Crystal & Space group & Case & lab value & Method & Remark & Result \\
\hline
rhombohedral lanthanum aluminate & R$\bar{3}$c & $\mathrm{K_{La}}$, 1 in 8 & - & optB86b-vdW & doubtful: it includes the strain energy of another functional's geometry & ΔE$_{sub}$ 8.03 eV \\
cubic Mo-Co-Ga compound MoCoGa & F$\bar{4}$3m & $\mathrm{Mn_{Co}}$, 1 in 8 & - & DFT-r2SCAN & doubtful & ΔE$_{sub}$ 1.18 eV \\
monoclinic Sn$_2$ZrF$_8$ (tin zirconium fluoride) & C2/m & freestanding sheet, 1 layer & - & rVV10 & - & IP 6.70 eV \\
Sc2AsS & R-3m & La substituting for Sc, 1 in 14 & - & r²SCAN+SOC & - & ΔE$_{sub}$ 0.19 eV \\
tetragonal YRu$_4$P$_2$ (yttrium ruthenium phosphide) & P4$_2$/mnm & (001) surface, 7.5 Å film & - & DFT-HSE06 & doubtful: it includes the strain energy of another functional's geometry & γ$_{surf}$ 2.44 J/m² \\
cubic MnCu$_3$Te$_4$ (manganese copper telluride) & P$\bar{4}$3m & - & - & MACE-MPA-0 (machine-learned potential) & - & longitudinal acoustic velocity (polycrystalline average) 2.615 km/s; transverse acoustic velocity v$_T$ in polycrystalline form 1.493 km/s; Debye temperature from elastic constants 165.5 K \\
triclinic As$_2$La$_6$P$_3$Se & P$\bar{1}$ & $\mathrm{Sn_{As}}$, 1 in 6 & - & DFT-PBEsol & - & ΔE$_{sub}$ 2.17 eV \\
monoclinic RbTlCdSe$_2$ (rubidium thallium cadmium selenide) & C2/m & - & - & HISS & - & theoretical width of the largest electronic gap close to E$_F$ 2.299 eV; theoretical HOMO-LUMO energy gap ΔE$_{HL}$ 2.299 eV \\
orthorhombic In$_3$Te (indium telluride) & Pnma & - & - & DFT (LDA) & - & density of electronic states g(E) within roughly 0.4 eV on either side of the Fermi level 0.374 states/eV per atom \\
BaNiO3 & P63mc & Zr substituting for Ba, 1 in 6 & - & DFT-HSE06 & - & theoretical width of the largest electronic gap close to E$_F$ 2.135 eV; theoretical HOMO-LUMO energy gap ΔE$_{HL}$ 0.281 eV; cell spin magnetic moment 2 Bohr magnetons; highest spin magnetic moment among all atomic sites 0.793 Bohr magnetons \\
beta-Cu2V2O7 & C2/c & - & volume = 13.30 Å³/atom (diffraction) & DFT-PBEsol & not the ground state & atomic volume 13.3 Å³ per atom \\
WCrB & Immm & (100) surface, 6.1 Å film & - & DFT-r2SCAN & - & workfunction 4.39 eV \\
hexagonal Ga$_2$SeTe & P$\bar{6}$m2 & neutral $\mathrm{V_{Te}}$, 32-atom cell, from the pure elements & - & DFT (LDA) & doubtful: it includes the strain energy of another functional's geometry & E$_f$ 2.60 eV \\
rhombohedral Mn$_3$Ge$_2$ (manganese germanide) & R$\bar{3}$m & - & - & DFT-r2SCAN & doubtful & B$_0$ 117 GPa \\
triclinic CaO$_4$Sb (110) & P$\bar{1}$ & 11.4 Å film & - & HSEsol & - & theoretical E$_g$ (direct) 4.215 eV \\
trigonal Ba$_3$Ti$_2$InO$_9$ (barium titanium indium oxide) & P$\bar{3}$m1 & neutral $\mathrm{V_{Ti}}$, 30-atom cell & - & DFT-r2SCAN & - & density of electronic states g(E) within roughly 0.4 eV on either side of the Fermi level 0.327 states/eV per atom; electron spin polarization in an energy window around E$_F$ -47.27 %; cell spin magnetic moment 5.998 Bohr magnetons; highest spin magnetic moment among all atomic sites 0.947 Bohr magnetons \\
tetragonal Ti-Nb-Co compound Ti$_4$NbCo$_5$ (110) & P4/mmm & 8.2 Å film & - & DFT-r2SCAN & doubtful & net spin moment 0.27 μB/atom \\
tetragonal Sr-Ru-Ga compound SrRuGa (101) & P4/nmm & 15.1 Å film & - & MACE-MPA-0 (machine-learned potential) & - & γ$_{surf}$ 0.90 J/m² \\
zinc aluminate spinel & Fd$\bar{3}$m & $\mathrm{P_{Zn}}$, 1 in 8 & - & DFT-HSE06 & - & a-axis lattice constant 8.117 Å; mean distance between the dopant and its 4 nearest neighbours 2.079 Å; change in average atomic volume 1.351 % \\
Ag3Cu & P4/mmm & (110) surface, 6.0 Å film & - & HSE03 & - & theoretical band gap 0.00 eV \\
monoclinic Mg$_2$Pb$_5$S$_5$Se$_2$ & Cm & neutral $\mathrm{V_{Se}}$ (next to 6 Mg), 42-atom cell & - & DFT-PBEsol & doubtful: it relaxed to a cell whose proportions differ from the given one's by over 8% & theoretical HOMO-LUMO energy gap ΔE$_{HL}$ 0.000 eV \\
orthorhombic Hf$_6$In$_5$Sb (hafnium indium antimonide) & Cmmm & (010) surface, 6.6 Å film & - & mBEEF & - & workfunction 4.10 eV \\
tetragonal Zr-Sn compound Zr$_2$Sn & I4/mcm & neutral $\mathrm{B_{i}}$, 24-atom cell, Zr-rich & - & DFT (LDA) & doubtful: it includes the strain energy of another functional's geometry & E$_f$ 0.70 eV \\
monoclinic Rh$_3$PtTe$_8$ (rhodium platinum telluride) & C2/m & neutral $\mathrm{B_{i}}$, 36-atom cell, from the pure elements & - & r²SCAN+SOC & doubtful: it includes the strain energy of another functional's geometry & E$_f$ 1.89 eV \\